Calculated properties

ordered Ge0.25Si0.75 [C2], -1.5% equibiaxial strain in (001) / GFN1-xTB (tight binding) (remark: without LO-TO splitting) / highest Γ-point phonon frequency: 484 1/cm; vs lab value: Ge0.25Si0.75 (diamond-type random alloy, Fd-3m): highest zone-centre phonon = 502 cm⁻¹ (film, 300 K, Raman scattering)
ordered Sr0.5Ca0.5CdO2 [P4/mmm] / SevenNet-0 (machine-learned potential) (remark: without LO-TO splitting) / highest Γ-point phonon frequency: 543 1/cm
TiNbCu2 [P4mm] / SevenNet-0 (machine-learned potential) (remark: without LO-TO splitting) / highest Γ-point phonon frequency: 238 1/cm
Ga3AsSb2 [I-4m2], +2.4% uniaxial strain along [001] / DFT-PBEsol (remark: without LO-TO splitting) / highest Γ-point phonon frequency: 236 1/cm
Pt2HgCoO4 [P2/m] / MACE-MPA-0 (machine-learned potential) (remark: without LO-TO splitting) / highest Γ-point phonon frequency: 546 1/cm
ordered Sb2Se0.5Te2.5 [Cm] / PET-MAD-S 1.6+D3(BJ) (machine-learned potential) (remark: without LO-TO splitting) / highest Γ-point phonon frequency: 206 1/cm
PtS2 [P-3m1] / GFN1-xTB (tight binding) (remark: without LO-TO splitting) / highest Γ-point phonon frequency: 257 1/cm; vs lab value: PtS2 (P-3m1): highest zone-centre phonon = 343 cm⁻¹ (film, Raman)
Se [P3121], -3% biaxial strain in the (0001) plane / PBE+D3(BJ) (remark: without LO-TO splitting) / highest Γ-point phonon frequency: 197 1/cm; vs lab value: unstrained Se (trigonal, P3121): highest zone-centre phonon = 233 cm⁻¹ (vibrational spectroscopy)
Sr2SiCO6 [R32], +3% biaxial strain in (0001), no Poisson relaxation / DFT-PBE (remark: without LO-TO splitting) / highest Γ-point phonon frequency: 1320 1/cm
CuBiO3 [R-3c] / PBE+D3(BJ) (remark: without LO-TO splitting) / highest Γ-point phonon frequency: 492 1/cm
NbPF [P-6m2] / PBE+D3(BJ) (remark: without LO-TO splitting) / highest Γ-point phonon frequency: 449 1/cm
Li2PdH4 [I4/mmm] / DFT-PBE (remark: without LO-TO splitting) / highest Γ-point phonon frequency: 1883 1/cm
LiCaGaAs2 [P3m1], -1.2% biaxial strain in the (0001) plane / PBE+D3 (remark: without LO-TO splitting) / highest Γ-point phonon frequency: 387 1/cm
zinc blende ZnS [F-43m], +2% equibiaxial strain in (111) / PET-OMAD-S+D3(BJ) (machine-learned potential) (remark: without LO-TO splitting) / highest Γ-point phonon frequency: 284 1/cm; vs lab value: unstrained ZnS (F-43m): highest zone-centre phonon = 277 cm⁻¹ (Raman scattering at room temperature)
ScGaO3 [Cm] / MACE-MPA-0+D3(BJ) (machine-learned potential) (remark: without LO-TO splitting) / highest Γ-point phonon frequency: 729 1/cm
H2NiO2 [P-3m1] / DFT (LDA) (remark: without LO-TO splitting) / highest Γ-point phonon frequency: 3473 1/cm; vs lab value: highest zone-centre phonon = 3639 cm⁻¹ (powder, 295 K, infrared absorption)
K2SiBrI5 [I4mm] / MACE-MPA-0 (machine-learned potential) (remark: without LO-TO splitting) / highest Γ-point phonon frequency: 271 1/cm
CsAu [Pm-3m] / DFT-PBEsol (remark: without LO-TO splitting) / highest Γ-point phonon frequency: 60 1/cm
MoSnPt2S8 [C2/m] / PET-OMat-S (machine-learned potential) (remark: without LO-TO splitting) / highest Γ-point phonon frequency: 327 1/cm
BaTaInSi2 [Cmmm] / PET-OMat-S (machine-learned potential) (remark: without LO-TO splitting) / highest Γ-point phonon frequency: 381 1/cm
Au2HgSiTe4 [I-42m] / PET-OMAD-S (machine-learned potential) (remark: without LO-TO splitting) / highest Γ-point phonon frequency: 322 1/cm
GeSn2N4 [P21/m] / SevenNet-l3i5 (machine-learned potential) (remark: without LO-TO splitting) / highest Γ-point phonon frequency: 784 1/cm
rock salt LaS [Fm-3m] / DFT-PBEsol (remark: without LO-TO splitting) / highest Γ-point phonon frequency: 268 1/cm
Li3N [P6/mmm], -1% equibiaxial strain in (0001) / DFT-PBE (remark: without LO-TO splitting) / highest Γ-point phonon frequency: 662 1/cm
Hg3STe2 [P-3m1] / MACE-MPA-0 (machine-learned potential) (remark: without LO-TO splitting) / highest Γ-point phonon frequency: 142 1/cm
ordered AlP0.5As0.25Sb0.25 [Pmm2], -3% biaxial strain in (010), no Poisson relaxation / DFT-r2SCAN (remark: without LO-TO splitting) / highest Γ-point phonon frequency: 445 1/cm
Y2TiAlO6 [P4/mmm] / SevenNet-l3i5 (machine-learned potential) (remark: without LO-TO splitting) / highest Γ-point phonon frequency: 796 1/cm
rock-salt NbC [Fm-3m], +1.6% biaxial strain in the (001) plane / MEAM (force field) (remark: without LO-TO splitting) / highest Γ-point phonon frequency: 561 1/cm; vs lab value: unstrained NbC (Fm-3m): zone-centre TO phonon = 17 THz (zone-centre optical mode, TO and LO not distinguished)
ordered Hf0.5Ti0.5GeO4 [Immm] / PET-OMAD-S (machine-learned potential) (remark: without LO-TO splitting) / highest Γ-point phonon frequency: 808 1/cm
CdI2-type SnSe2, -0.5% equibiaxial strain in (0001) / MACE-MPA-0+D3(BJ) (machine-learned potential) (remark: without LO-TO splitting) / highest Γ-point phonon frequency: 215 1/cm
CaGa2As2 [R-3m], +1% [11-20] uniaxial strain / PET-OMAD-S (machine-learned potential) (remark: without LO-TO splitting) / highest Γ-point phonon frequency: 271 1/cm
zinc blende InP, shear strain of +1.2% between the [110] and [001] directions / PET-MAD-S 1.6 (machine-learned potential) (remark: without LO-TO splitting) / highest Γ-point phonon frequency: 294 1/cm; vs lab value: unstrained InP (zincblende, F-43m): highest zone-centre phonon = 308.2 cm⁻¹ (4.2 K, quoted from earlier work)